Crystal & Space group & System & Method & Remark & Result & experiment \\
\hline
tetragonal Co$_3$FeMnPd$_3$ & P4mm & (001)-plane biaxial strain: -0.8% & DFT (PBE) & - & cell volume per atom 13.2 Å³/atom & - \\
orthorhombic AlN$_7$Sc$_4$Y$_2$ & Imm2 & - & DFT (PBE) & - & calculated lowest direct bandgap 0.473 eV & - \\
monoclinic Cu$_3$MgS$_3$Se & Pm & - & DFT (PBE) & - & mean distance d$_{avg}$ of the 4 nearest atoms from the Cu site 2.312 Å & - \\
rhombohedral AgCuNi$_4$Sn$_2$ & R$\bar{3}$m & +0.75% [0001] uniaxial strain & DFT (PBE) & - & density of electronic states g(E) within roughly 0.2 eV on either side of the Fermi level 0.587 states/eV per atom; strain energy 0.502 meV per atom; longitudinal stress in uniaxial tension (+) or compression (−) 1.476 GPa & - \\
CdMn2Te3 & P3m1 & +2% uniaxial strain along [0001], other dimensions held & HSE06 hybrid DFT & - & magnetic moment per atom 0.00 Bohr magnetons per atom & - \\
rhombohedral Ga$_3$In$_3$O$_{12}$W & R3 & - & r²SCAN+rVV10 & - & cell volume per atom 11.2 Å³/atom & - \\
VBr2 & P-3m1 & on the lattice of VI2 & rSCAN & - & magnetic moment per atom 1.00 Bohr magnetons per atom & - \\
trigonal Cd$_3$Se$_2$Te & P$\bar{3}$m1 & - & DFT (PBEsol) & - & density of electronic states g(E) within roughly 0.2 eV on either side of the Fermi level 0.238 states/eV per atom; G$_{VRH}$ 27.03 GPa; VRH-averaged elastic modulus E 71.33 GPa; C11 98.67 GPa; C12 47.54 GPa; C13 50.47 GPa & - \\
tetragonal ordered Ta$_{0.5}$Nb$_{0.5}$Ga$_3$ & P4/mmm & (001)-plane biaxial strain: +1.5% & PET-OMat-S (machine-learned potential) & - & strain energy 6.566 meV per atom; average in-plane stress (σ$_{xx}$ + σ$_{yy}$)/2 (tensile > 0) 4.136 GPa & - \\
tetragonal ordered Ta$_{0.5}$Nb$_{0.5}$ & P4/nmm & (001)-plane biaxial strain: -1% & DFT (PBEsol) & - & density of electronic states g(E) within roughly 0.2 eV on either side of the Fermi level 1.452 states/eV per atom & - \\
TiN & P63/mmc & - & DFT (PBE) & - & cell volume per atom 9.9 Å³/atom & TiN (Fm-3m): volume 9.49 Å³/atom (diffraction) \\
cubic CuMg & Pm$\bar{3}$m & - & AM05 & - & cell volume per atom 15.2 Å³/atom & - \\
Ru4Pd3 & R3 & at 10 GPa & CHGNet 0.3.0 (machine-learned potential) & - & cell volume per atom 14.1 Å³/atom & - \\
hexagonal AlB$_5$P$_6$ & P$\bar{6}$2m & external pressure of 4 GPa & PBE+D4 & doubtful & density of electronic states g(E) within roughly 0.4 eV on either side of the Fermi level 0.101 states/eV per atom & - \\
Hf2TiO6 & P-3m1 & - & SevenNet-0 (machine-learned potential) & - & cell volume per atom 10.4 Å³/atom & - \\
cubic CoF$_6$Hf & Fm$\bar{3}$m & - & DFT (PBEsol) & - & spin polarization near E$_F$ -100 %; maximum site-projected spin moment 2.563 Bohr magnetons & - \\
ScBN2 & P3m1 & - & AM05 & - & cell volume per atom 10.0 Å³/atom & - \\
α-molybdenum disilicide & - & (110)-plane biaxial strain: -0.75% & DFT (PBE) & - & density of electronic states g(E) within roughly 0.2 eV on either side of the Fermi level 0.084 states/eV per atom; strain energy 2.662 meV per atom; average in-plane stress (σ$_{xx}$ + σ$_{yy}$)/2 (tensile > 0) -4.143 GPa & - \\
monoclinic Ge$_2$Ir$_2$Pd$_4$Si & Pm & - & DFT (PBEsol) & - & calculated energy band gap 0.00 eV & - \\
orthorhombic Hf$_2$NbO$_8$Ti & Cmm2 & - & r2SCAN meta-GGA & doubtful: it includes the strain energy of another functional's geometry & ΔE$_f$ -3.40 eV/atom & - \\
FeOsBi2I2 & P2/m & +3% biaxial strain in the (100) plane, other dimensions held & SevenNet-0 (machine-learned potential) & - & strain energy 9.716 meV per atom; average in-plane stress (σ$_{xx}$ + σ$_{yy}$)/2 (tensile > 0) 1.747 GPa & - \\
BaCaSn2O6 & P4/mmm & - & DFT-LDA & - & bulk elastic modulus 169 GPa & - \\
orthorhombic Cu$_3$GaNi$_3$Ta & Pmmm & - & optB88-vdW & - & density of electronic states g(E) within roughly 0.2 eV on either side of the Fermi level 0.950 states/eV per atom & - \\
LiIn & Pm-3m & - & DFT (PBE) & - & calculated energy band gap 0.00 eV & - \\
GeBiSbTe4 & - & two-dimensional crystal & HSE06@PBE & - & calculated energy band gap 0.80 eV & - \\
tetragonal ordered Zn$_{0.5}$Hg$_{0.5}$S & P$\bar{4}$m2 & - & DFT (PBEsol) & - & hole effective mass m$_h$* harmonically averaged over directions 0.152 m₀; G$_{VRH}$ 22.83 GPa; VRH-averaged elastic modulus E 61.78 GPa; C11 105.9 GPa; C12 40.06 GPa & - \\
monoclinic AlLi$_2$NiO$_4$ & C2/m & (001)-plane biaxial strain: +1.5% & SevenNet-l3i5 (machine-learned potential) & - & strain energy 2.582 meV per atom; average in-plane stress (σ$_{xx}$ + σ$_{yy}$)/2 (tensile > 0) 3.163 GPa & - \\
rhombohedral ordered Sc$_{0.5}$In$_{0.5}$N & R$\bar{3}$m & external pressure of 8 GPa & r2SCAN meta-GGA & - & lowest ω$_{opt}$(Γ) (< 0 if imaginary) 153.3 cm-1; mean high-frequency relative permittivity 7.935; directionally averaged long-wavelength refractive index 2.817; linear birefringence (e-ray index minus o-ray index) -0.083 & - \\
zinc blende ZnS & - & (001)-plane biaxial strain: -3.6% & DFT (PBE) & - & lowest ω$_{opt}$(Γ) (< 0 if imaginary) 274.1 cm-1 & - \\
cubic AuGdSn & F$\bar{4}$3m & - & DFT (PBEsol) & - & Poisson's ratio (Voigt–Reuss–Hill average) 0.296; v$_L$ (polycrystal) 3.675 km s⁻¹; isotropic aggregate V$_S$ 1.977 km s⁻¹; Debye temperature derived from elastic moduli 225.1 K & - \\
InAl2N3 & Cm & -1.6% biaxial strain in the (100) plane & DFT (PBE) & - & strain energy 6.219 meV per atom; average in-plane stress (σ$_{xx}$ + σ$_{yy}$)/2 (tensile > 0) -5.026 GPa & - \\
Pb2HfZrO6 & R3m & at 3 GPa & DFT (PBE) & - & effective mass of electrons 0.35 m₀ & - \\